Simulation summary

With vdW-DF2, we obtain for epsilon-indium(II) selenide ([1-100], [0001] shear strain component = +3.38%) (remark: without LO-TO splitting) a highest zone-center phonon frequency of 196 cm-1. Experiment gives unstrained InSe (P-6m2) a highest zone-centre phonon of 226 cm⁻¹ (Raman scattering).
Calculations on SrGaN (P4/nmm, tetragonal) (uniaxial strain ∥ [100]: -3%, transverse dimensions constant) with MACE-MPA-0 (machine-learned potential) (remark: without LO-TO splitting) yield a highest zone-center phonon frequency of 610 cm-1.
With GGA-PBEsol, we obtain for gamma-dinickel orthosilicate ((110) in-plane biaxial strain of -1.6%) (remark: without LO-TO splitting) a highest zone-center phonon frequency of 821 cm-1. When unstrained Ni2SiO4 (Fd-3m) is measured, the highest zone-centre phonon is 848 cm⁻¹ (Raman).
With GGA-PBEsol, we obtain for K2AcYSe4 (P2/m, monoclinic) (remark: without LO-TO splitting) a highest zone-center phonon frequency of 180 cm-1.
With r2SCAN+D3(BJ)-ATM, we obtain for 2H-copper aluminum dioxide ((11-20) in-plane biaxial strain of -2.4%) (remark: without LO-TO splitting) a highest zone-center phonon frequency of 906 cm-1. Experimentally, unstrained CuAlO2 (delafossite 3R, R-3m) has a highest zone-centre phonon of 773 cm⁻¹ (powder, 300 K, Raman spectroscopy).
With PET-OMAD-S+D3(BJ) (machine-learned potential), we obtain for ZrSnPtS6 (P3m1, trigonal) (remark: doubtful: it relaxed to a cell whose proportions differ from the given one's by over 8%; without LO-TO splitting) a highest zone-center phonon frequency of 360 cm-1.
Calculations on BaCaCO3F2 (P63/mmc, hexagonal) with r²SCAN (remark: without LO-TO splitting) yield a highest zone-center phonon frequency of 1476 cm-1.
Calculations on In2Ga3N3Bi2 (R3m, rhombohedral) with GGA-PBEsol (remark: without LO-TO splitting) yield a highest zone-center phonon frequency of 675 cm-1.
Calculations on CdGaAlSSe3 (P1, triclinic) ((001) biaxial strain, ε_∥ = +2%, ε_⊥ = 0) with r²SCAN (remark: without LO-TO splitting) yield a highest zone-center phonon frequency of 402 cm-1.
With GGA-PBEsol, we obtain for Co4P4SeS3 (R3, rhombohedral) (remark: without LO-TO splitting) a highest zone-center phonon frequency of 456 cm-1.
Calculations on GeP2 (germanium diphosphide) (Pa-3, cubic) (under 4 GPa) with HSE06 (remark: without LO-TO splitting) yield a highest zone-center phonon frequency of 510 cm-1.
Calculations on BaCaAu2Ag2 (P-3m1) (at 8 GPa) with r²SCAN (remark: without LO-TO splitting) yield a highest zone-center phonon frequency of 206 cm-1.
With GGA-PBEsol, we obtain for 4H-ZnS (P63mc) (remark: without LO-TO splitting) a highest zone-center phonon frequency of 338 cm-1. Measurements on ZnS (F-43m) find a highest zone-centre phonon of 277 cm⁻¹ (Raman scattering at room temperature).
With HSE06, we obtain for NbRuIrCo (Pmmm, orthorhombic) (under 1.5 GPa) (remark: without LO-TO splitting) a highest zone-center phonon frequency of 231 cm-1.
Calculations on Ru2Al3 (P-3m1, trigonal) with AM05 (remark: without LO-TO splitting) yield a highest zone-center phonon frequency of 376 cm-1.
With r²SCAN, we obtain for TaSi (I41md, tetragonal) (remark: without LO-TO splitting) a highest zone-center phonon frequency of 385 cm-1.
With CHGNet 0.3.0 (machine-learned potential), we obtain for BaNi2P2 (I4/mmm, tetragonal) (under 1.5 GPa) (remark: without LO-TO splitting) a highest zone-center phonon frequency of 276 cm-1.
Calculations on zinc-blende BeS (F-43m) (+2% uniaxial strain along [001]) with r²SCAN (remark: without LO-TO splitting) yield a highest zone-center phonon frequency of 549 cm-1.
With PET-OMat-S (machine-learned potential), we obtain for AlNiF6 (R-3, rhombohedral) (cell parameters taken from CrNiF6) (remark: without LO-TO splitting) a highest zone-center phonon frequency of 634 cm-1.
Calculations on Ba4PI4Br (C2/m, monoclinic) ((100) biaxial strain, ε_∥ = +1.6%, ε_⊥ = 0) with GGA-PBEsol (remark: without LO-TO splitting) yield a highest zone-center phonon frequency of 197 cm-1.
Calculations on Sc2RuNi (Fm-3m, cubic) with WC (remark: without LO-TO splitting) yield a highest zone-center phonon frequency of 271 cm-1.
With PET-OMat-S (machine-learned potential), we obtain for infinite-layer LaNiO2 ((001) in-plane biaxial strain of -2.4%) (remark: without LO-TO splitting) a highest zone-center phonon frequency of 601 cm-1.
With HSE06, we obtain for InAl3P3Sb (P3m1, trigonal) (remark: without LO-TO splitting) a highest zone-center phonon frequency of 455 cm-1.
Calculations on TaWTi2C4 (R3m, rhombohedral) with r²SCAN (remark: without LO-TO splitting) yield a highest zone-center phonon frequency of 714 cm-1.